Calculated properties

Compound  Space group  Case  Method  Remark  Result  expt.
PtGa  R-3m  -  r2SCAN  doubtful: it includes the strain energy of another functional's geometry  ΔEf -0.6 eV/atom  PtGa (P213): formation enthalpy -115 kJ/mol (give or take 0.024, by direct synthesis calorimetry)
Au9AgIn2  I4/mmm  ordering with I4/mmm symmetry, 67% of pairs unlike  PBEsol  -  calculated band-gap energy 0.0 eV  -
PtNi4  I4/mmm  NM calculation  PBEsol  -  average volume per atom 11 Å^3/atom  -
CsPF4  C2  -  HSE06  -  conduction-band effective mass 1.22 m_e  -
trilead tetraoxide  Pbam  -  r2SCAN+rVV10  -  calculated band-gap energy 1.3 eV  Pb3O4 (P42/mbc): band gap 2.1 eV (n-type)
CaTl2Bi2  Cmcm  -  PBEsol  -  average volume per atom 29 Å^3/atom  -
C6H7FO3  P1  at 2 GPa  r2SCAN+rVV10  doubtful  hole conductivity effective mass (directional harmonic mean) 5.798 m_e  -
tetragonal caesium lead bromide  -  -  revTPSS  -  threshold energy for strong absorption (10 per micrometer) 2.969 eV; reflectance at 589 nm 16.48 %; optical constant n at 589 nm 2.366; imaginary part of the refractive index at 589 nm 0.029; optical constant n at 193 nm 1.665; imaginary part of the refractive index at 193 nm 0.596  -
ScB3N4  Amm2  -  r2SCAN  -  hole conductivity effective mass (directional harmonic mean) 1.097 m_e  -
CaNiGa6  P4/mmm  -  PBEsol  -  elastic stiffness constant C33 129.9 GPa; elastic stiffness constant C44 34.83 GPa; Poisson's ratio νH in the Hill approximation 0.300; polycrystalline longitudinal sound velocity 4.516 km/s; polycrystalline transverse sound velocity 2.416 km/s; Debye temperature ΘD from the average sound velocity 310.0 K  -
C24H12B2N4S4  P-1  at 0.5 GPa  r2SCAN+D3(BJ)  -  cell length a 7.733 Å; lattice constant b 8.239 Å; cell parameter along the c axis 9.436 Å; ρ_calc 1.565 g cm⁻³; mean NN distance 1.232 Å; shortest C–neighbor distance in the first coordination shell 1.080 Å  C24H12B2N4S4 (P-1): a = 7.862, b = 8.386, c = 9.745 Å (173 K, X-ray diffraction, on the paper's own axes)
Pb2SnHgTe4  R-3m  -  SevenNet-0 (machine-learned potential)  -  elastic stiffness constant C11 32.41 GPa; elastic stiffness constant C12 53.07 GPa; elastic stiffness constant C13 28.48 GPa; elastic stiffness constant C33 50.76 GPa; elastic stiffness constant C44 -28.12 GPa  -
OII-hafnium(IV) oxide  -  +3% equibiaxial strain in (001)  PBE0-1/3  -  calculated band-gap energy 6.5 eV  unstrained HfO2 (monoclinic, P21/c): band gap 5.8 eV
CdZnSe2  P3m1  -  MACE-MPA-0 (machine-learned potential)  -  average volume per atom 27 Å^3/atom  -
Ta4Cr3C7  R3  magnetic moments in a 120° arrangement  LDA  doubtful  average volume per atom 10 Å^3/atom  -
YTaN2O  P21/c  -  HSE06  -  calculated band-gap energy 2.7 eV  YTaN2O (alloy, Pnma): band gap 2.1 eV (diffuse reflectance)
Ni3Pd6Sn2Bi  P3m1  -  r2SCAN  -  density of states N(E) averaged over approximately EF ± 0.4 eV 0.629 states/eV per atom  -
In4GaAsSb4  Imm2  -  BLYP+D3(BJ)  doubtful: it includes the strain energy of another functional's geometry  ΔEf -0.1 eV/atom  -
elemental iodine  I4/mmm  -  LDA  -  density of states N(E) averaged over approximately EF ± 0.2 eV 0.469 states/eV per atom  -
Cs2ZnCl3F2  Amm2  -  revTPSS  -  density of states N(E) averaged over approximately EF ± 0.2 eV 1.097 states/eV per atom  -
C4S6  P2_1/c  -  r2SCAN+D3(BJ)  doubtful  conduction-band effective mass 1.71 m_e  -
Ta5Cr  P-3m1  -  r2SCAN  -  density of states N(E) averaged over approximately EF ± 0.2 eV 1.107 states/eV per atom  -
A15 Ta3Au  -  -1% equibiaxial strain in (111)  r2SCAN  -  average volume per atom 18 Å^3/atom  unstrained Ta3Au (Pm-3n): volume 17.78 Å³/atom (diffraction)
tin(II) oxide  Pca2_1  ε = +3% along [100], all other strain components zero  HSE06  -  threshold energy for strong absorption (10 per micrometer) 3.380 eV; reflectance at 589 nm 20.20 %; optical constant n at 589 nm 2.633; imaginary part of the refractive index at 589 nm 0.000; optical constant n at 193 nm 1.569; imaginary part of the refractive index at 193 nm 1.302  unstrained SnO (P4/nmm): refractive index 2.78 (at 589 nm)